Computed values

BaInSb in P3m1 by r2SCAN+rVV10 => formation energy from the elements -0.85 eV per atom
Sr3SiO5 in P4/ncc, no spin by r2SCAN+rVV10 => average volume per atom 14.2 Å^3/atom [experimental value: Sr3SiO5 (P4/ncc): volume 14.32 Å³/atom (diffraction)]